Simulation summary

Task: estimate the MACE-MPA-0 (machine-learned potential) result for AgTaO3 in R-3c.
Answer: mean atomic volume 12.5 Å³ per atom
When AgTaO3 (R3c) is measured, the volume is 12.10 Å³/atom (diffraction).

Q: What does PBE+D3(BJ) give for SnGeSe4 in P-3m1 (2 + 2 superlattice)?
A: The mean atomic volume is 23.6 Å³ per atom.

Q: What does SevenNet-l3i5 (machine-learned potential) give for HfSiO4 in F-43m?
A: The mean atomic volume is 23.4 Å³ per atom.
When HfSiO4 (I41/amd) is measured, the volume is 10.73 Å³/atom (diffraction).

Task: estimate the DFT (r2SCAN) result for CsRbSe in P4/nmm (superlattice with 1/1 periodicity).
Answer: mean atomic volume 46.7 Å³ per atom

Task: estimate the rev-vdW-DF2 result for PdBr2 in C2/c.
Answer: mean atomic volume 27.3 Å³ per atom
In the lab, it shows a volume of 27.39 Å³/atom (diffraction).

Q: What does optB88-vdW give for MnP-type PdGe in Pnma?
A: The mean atomic volume is 17.0 Å³ per atom.
As measured, it has a volume of 15.75 Å³/atom (diffraction).

Q: What does PET-OMAD-S+D3(BJ) (machine-learned potential) give for Zn2SeS in P-4m2?
A: The mean atomic volume is 20.1 Å³ per atom.

Q: What does DFT (PBE) give for SrPd2AsP in I4mm?
A: The mean atomic volume is 19.2 Å³ per atom.

Task: estimate the DFT (PBE) result for NaBiTeSe in P3m1 (superlattice with 1/1 periodicity).
Answer: mean atomic volume 37.8 Å³ per atom

Task: estimate the MACE-MPA-0 (machine-learned potential) result for KNaAu2 in P4/mmm.
Answer: mean atomic volume 27.0 Å³ per atom

Task: estimate the DFT (r2SCAN) result for PbCdSeS in R3m.
Answer: mean atomic volume 24.7 Å³ per atom

Task: estimate the MACE-MPA-0 (machine-learned potential) result for Fe2Co2NiPt in P4mm (2 + 2 superlattice).
Answer: mean atomic volume 12.3 Å³ per atom

Task: estimate the DFT (PBEsol) result for Hf3ZrSi2N2 in Pm.
Answer: mean atomic volume 14.7 Å³ per atom

Q: What does MACE-MPA-0 (machine-learned potential) give for La2Pt4AlGeSi2 in P21/m (superlattice with 2/2 periodicity)?
A: The mean atomic volume is 19.2 Å³ per atom.

Task: estimate the DFT (PBE) result for AlInGa2N2As2 in Pmm2 (superlattice with 2/2 periodicity).
Answer: mean atomic volume 18.2 Å³ per atom

Task: estimate the PET-MAD-S 1.6 (machine-learned potential) result for TaWMo4 in Cmmm (superlattice with 1/1 periodicity).
Answer: mean atomic volume 16.1 Å³ per atom